Calculated properties

Compound	Space group	Theory	Result	measured
antimony trisulfide	R-3m	r2SCAN+rVV10	bulk elastic modulus 37 GPa	Sb2S3 (Pnma): bulk modulus = 27.2 GPa (300 K, synchrotron powder XRD)
Cu<sub>2</sub>O(SeO<sub>4</sub>)	C2/m	r2SCAN	cell volume per atom 12.6 Å³ per atom	-
Sc<sub>2</sub>Rh<sub>3</sub>Al	P4/mmm	r2SCAN	enthalpy of formation -1.08 eV/atom	-
yttrium fluoride	Cmcm	r2SCAN	ΔE<sub>hull</sub> 27 meV atom⁻¹; cohesion energy 6.15 eV/atom; D<sub>calc</sub> 5.06 g/cc	YF3 (Pnma): cohesive energy = 6.14 eV per atom (heats of formation); YF3 (orthorhombic YF3 type, Pnma): density = 5.069 g/cm³ (X-ray density, X-ray diffraction)
RaLaFeO<sub>4</sub>	I4mm	r2SCAN+U	max. atomic-sphere spin moment m<sub>s</sub> 3.78 μB	-
CuV<sub>2</sub>F<sub>12</sub>	P-1	r2SCAN+U+rVV10	⟨q<sub>Bader</sub>⟩(Cu) 1.51 e; ⟨q<sub>Bader</sub>⟩(V) 2.65 e; ⟨q<sub>Bader</sub>⟩(F) -0.57 e	-
MnInTiSe<sub>3</sub>	P2<sub>1</sub>/m	r2SCAN	ΔE<sub>hull</sub> 86 meV atom⁻¹; cohesion energy 3.90 eV/atom; D<sub>calc</sub> 5.37 g/cc	-
FeTaTe<sub>4</sub>	C2/m	r2SCAN+rVV10	computed SOC-corrected band gap 0.00 eV	-
double perovskite Ca2MnReO6	P21/c	r2SCAN+U	B/G 2.15; longitudinal speed of sound 6.26 km/s; shear-wave speed c<sub>s</sub> 3.35 km/s; Debye velocity 3.75 km/s; T<sub>Debye</sub> 489 K; minimum lattice thermal conductivity 1.4 W m-1 K-1	-
CaPdAs	Pnma	r2SCAN	⟨q<sub>Bader</sub>⟩(Ca) 1.40 e; ⟨q<sub>Bader</sub>⟩(Pd) -0.58 e; ⟨q<sub>Bader</sub>⟩(As) -0.82 e	-
Hf2ON2	P1	r2SCAN	computed band gap 2.42 eV	-
Ni<sub>4</sub>Pd<sub>5</sub>	I4/mmm	r2SCAN	average interband dielectric loss factor ε″ over the 800–2500 nm band 56	-